Calculated properties

| Compound | Symmetry | Case | Theory | Remark | Result |
|---|---|---|---|---|---|
| RaCu2ThS4 (001) | C2/m, monoclinic | - | r²SCAN | may be polar | surface energy per unit area 0.99 J m-2 |
| Pd2Hg2Al (010) | Cmmm, orthorhombic | - | the study of adsorption in HSE06 (starting from r2SCAN's structures) | - | Ead of O using HSE06 2.47 eV |
| Ca5La5Ge6 | Amm2, orthorhombic | - | r²SCAN | - | atomic volume 29.2 Å³/atom |
| CuNiO2 | C2/m | - | r2SCAN+U+rVV10 | - | max. atomic moment 1.65 Bohr magnetons; Js 0.00 T; E(lowest non-FM order) − E(FM) -106 meV per magnetic atom |
| WCrSi | I4/mmm | (001) surface, no spin | GGA-PBEsol | - | E_vac − EF 4.39 eV |
| La2GaIrO6 | P21/c, monoclinic | - | HSE | - | theoretical electronic band gap 3.11 eV |
| CuBe2P2N5 | Cmc21, orthorhombic | - | r²SCAN | - | heat of formation -0.75 eV/atom |
| Zr3O3N2 | Cc, monoclinic | - | r²SCAN | - | atomic volume 14.5 Å³/atom |
| WS2 | P-62c, hexagonal | - | r2SCAN+D4 | - | barrier height for layer gliding 0.09 meV Å⁻²; sliding energy barrier (higher value if there are two interlayer gaps) 0.09 meV Å⁻² |
| Mg2FeRu(P2O7)2 | P-1, triclinic | - | r2SCAN+D4 | - | ρ 3.77 g/cm3; E_hull (compound itself excluded from the hull) 90 meV atom⁻¹ |
| Mg5Bi2Te2 (101) | I-42d, tetragonal | - | r2SCAN+rVV10 | - | surface energy per unit area 0.58 J m-2 |
| Li4Sr3Si2N6 | Cm, monoclinic | - | an estimate of Ce³⁺'s light (PBEsol ΔSCF and a learned potential's force constants) | - | estimated Stokes shift of the Ce³⁺ emission 0.40 eV; estimated PL linewidth of each Ce(III) doublet component at T = 300 K 263 meV |
| Pd2PtSe | Cmcm, orthorhombic | - | r²SCAN | - | atomic volume 17.1 Å³/atom |
| Ba2BiScO6 | Fm-3m | - | r2SCAN+rVV10 | - | bulk modulus B 143 GPa |
| BaSrGaSbO6 | F-43m, cubic | - | r2SCAN+rVV10 | - | rigidity modulus 103 GPa; elastic modulus 257 GPa |
| Al2MoO6 | P42/mnm, tetragonal | - | GGA-PBEsol | - | rigidity modulus 126 GPa; elastic modulus 317 GPa |